Simulation summary

rocksalt lead(II) sulfide was studied in DFT-PBEsol, where its volume equals 25.8 Å3/atom. When it is measured, the volume is 25.86 Å³/atom (120 K, diffraction).